First-principles data

HISS run on Ga3AlSe3S (space group P63mc), Ge substituting for Al, 1 in 6 finished: calculated width of the largest electronic gap close to EF = 1.014 eV, calculated gap between the highest occupied and lowest unoccupied levels = 0.083 eV, net μ_spin per cell = 1 Bohr magnetons, max. atomic spin moment ms = 0.160 Bohr magnetons
hybrid DFT (HSE06) run on Föppl-structure dilithium peroxide, Ge dopant on an O site (Ge_O), 1 out of 16 finished: calculated width of the largest electronic gap close to EF = 3.134 eV, calculated gap between the highest occupied and lowest unoccupied levels = 0.096 eV, net μ_spin per cell = 2 Bohr magnetons, max. atomic spin moment ms = 0.279 Bohr magnetons; vs lab value: undoped LiO (P63/mmc): optical gap = 3.0 eV (powder, 295 K, UV/Vis diffuse reflectance)
DSH run on ilmenite-type sodium manganese trichloride, neutral missing Mn atom (v_Mn), 30 atoms per supercell (remark: doubtful) finished: calculated width of the largest electronic gap close to EF = 3.832 eV
hybrid DFT (HSE06) run on LiInPb2O6 (space group R3), neutral In-on-Pb antisite (site 2 of 2), 30-atom cell (remark: doubtful: a hybrid seldom loses a moment, so this one has probably kept a false state from its start) finished: calculated width of the largest electronic gap close to EF = 1.386 eV, calculated gap between the highest occupied and lowest unoccupied levels = 0.000 eV, net μ_spin per cell = 0.000 Bohr magnetons, max. atomic spin moment ms = 0.140 Bohr magnetons
PBE0 run on delafossite CuInO2 (space group R-3m), Si substituting for O, 1 in 26 finished: calculated width of the largest electronic gap close to EF = 2.175 eV, calculated gap between the highest occupied and lowest unoccupied levels = 2.175 eV, net μ_spin per cell = 2 Bohr magnetons, max. atomic spin moment ms = 0.381 Bohr magnetons
DFT (r2SCAN) run on Rb3NbSe3Te (space group R3m), neutral Te on the Se site (Te_Se), 32 atoms per supercell finished: calculated width of the largest electronic gap close to EF = 1.926 eV, calculated gap between the highest occupied and lowest unoccupied levels = 1.926 eV
r2SCAN+rVV10 run on K2NiF4-type calcium orthosilicate, Ru dopant on a Si site (Ru_Si), 1 out of 5 finished: calculated width of the largest electronic gap close to EF = 1.998 eV, calculated gap between the highest occupied and lowest unoccupied levels = 0.439 eV
r2SCANh run on LiCaMgSiN3 (space group C2/m), S dopant on a N site (S_N) (4-fold site), 1 out of 12 finished: calculated width of the largest electronic gap close to EF = 2.474 eV, calculated gap between the highest occupied and lowest unoccupied levels = 1.340 eV, net μ_spin per cell = 1 Bohr magnetons, max. atomic spin moment ms = 0.068 Bohr magnetons; vs lab value: LiCaMgSiN3 (C2/m): band gap = 4.6 eV (powder, doped, UV/vis reflectance edge)
mBEEF run on Na2LiIrCl6 (space group R3) finished: calculated width of the largest electronic gap close to EF = 2.618 eV, calculated gap between the highest occupied and lowest unoccupied levels = 2.618 eV
hybrid DFT (HSE06) run on NaLi2AsO4 (space group Pmn21), Pt substituting for Li, 25% Pt finished: calculated width of the largest electronic gap close to EF = 0.931 eV, calculated gap between the highest occupied and lowest unoccupied levels = 0.000 eV
hybrid DFT (HSE06) run on rutile SnO2 (space group P42/mnm), As substituting for O, 1 in 16 finished: calculated width of the largest electronic gap close to EF = 0.986 eV, calculated gap between the highest occupied and lowest unoccupied levels = 0.986 eV, net μ_spin per cell = 1 Bohr magnetons, max. atomic spin moment ms = 0.459 Bohr magnetons; vs lab value: undoped SnO2 (P42/mnm): band gap = 3.54 eV
hybrid DFT (HSE06) run on boron nitride (space group F-43m), Co dopant on a B site (Co_B), 6.25% Co-doped (remark: doubtful) finished: calculated width of the largest electronic gap close to EF = 2.712 eV; vs lab value: undoped BN (zincblende, F-43m): band gap = 6.36 eV (298 K)
DD-RSH-CAM run on Zr2N2O (space group Immm), vanadium dopant on a Zr site, with 25% vanadium and +3% equibiaxial strain parallel to (100) in the ordered crystal's frame (remark: doubtful) finished: calculated width of the largest electronic gap close to EF = 3.349 eV, calculated gap between the highest occupied and lowest unoccupied levels = 3.349 eV
HSEsol run on AsOF (space group Cc), Ni dopant on an As site (Ni_As), 1 out of 12 finished: calculated width of the largest electronic gap close to EF = 2.264 eV, calculated gap between the highest occupied and lowest unoccupied levels = 2.143 eV, net μ_spin per cell = 3 Bohr magnetons, max. atomic spin moment ms = 2.075 Bohr magnetons
hybrid DFT (HSE06) run on MnHfF6 (space group Fm-3m), Nb substituting for Hf, 1 in 4 finished: calculated width of the largest electronic gap close to EF = 2.077 eV, calculated gap between the highest occupied and lowest unoccupied levels = 2.053 eV, net μ_spin per cell = 21 Bohr magnetons, max. atomic spin moment ms = 4.665 Bohr magnetons
DD-RSH-CAM run on aluminum(III) oxide (space group Cm), neutral missing O atom (v_O) (3-fold site), 30 atoms per supercell finished: calculated width of the largest electronic gap close to EF = 7.178 eV, calculated gap between the highest occupied and lowest unoccupied levels = 7.178 eV; vs lab value: undoped Al2O3 (R-3c): band gap = 8.8 eV
DFT (r2SCAN) run on α-tellurium(IV) oxide (space group P4_12_12), W dopant on a Te site (W_Te), 1 out of 8 finished: calculated width of the largest electronic gap close to EF = 1.475 eV, calculated gap between the highest occupied and lowest unoccupied levels = 0.166 eV; vs lab value: TeO2 (P41212): optical gap = 3.69 eV (from a Tauc plot for an indirect gap, at room temperature, by diffuse reflectance, on a powder)
RS-DDH run on SrCu2O2 (space group Fddd), Ga dopant on a Cu site (Ga_Cu), 1 out of 12 finished: calculated width of the largest electronic gap close to EF = 2.264 eV, calculated gap between the highest occupied and lowest unoccupied levels = 2.264 eV; vs lab value: SrCu2O2 (I41/amd): band gap = 3.2 eV (p-type)
N12-SX run on K2SnSe3 (space group P-1) finished: calculated width of the largest electronic gap close to EF = 2.720 eV, calculated gap between the highest occupied and lowest unoccupied levels = 2.720 eV
hybrid DFT (HSE06) run on Ag2CdGeSe2Te2 (space group C2), Mg dopant on an Ag site (Mg_Ag), 1 out of 8 finished: calculated width of the largest electronic gap close to EF = 0.574 eV, calculated gap between the highest occupied and lowest unoccupied levels = 0.000 eV
hybrid DFT (HSE06) run on MgP2 (space group Pna2_1), neutral missing Mg atom (v_Mg), 48 atoms per supercell finished: calculated width of the largest electronic gap close to EF = 1.619 eV, calculated gap between the highest occupied and lowest unoccupied levels = 0.169 eV
B1WC run on Si3C (space group R3), neutral Si on the C site (Si_C) (site 3 of 3), 48 atoms per supercell finished: calculated width of the largest electronic gap close to EF = 1.200 eV, calculated gap between the highest occupied and lowest unoccupied levels = 1.200 eV
hybrid DFT (HSE06) run on α-Cu3V2O8 (space group P-1) finished: calculated width of the largest electronic gap close to EF = 2.800 eV, calculated gap between the highest occupied and lowest unoccupied levels = 2.800 eV, max. atomic spin moment ms = 0.747 Bohr magnetons; vs lab value: band gap = 2.18 eV (powder, diffuse reflectance)
HSEsol run on SnPtO4, 2D sheet finished: calculated width of the largest electronic gap close to EF = 3.856 eV, calculated gap between the highest occupied and lowest unoccupied levels = 3.856 eV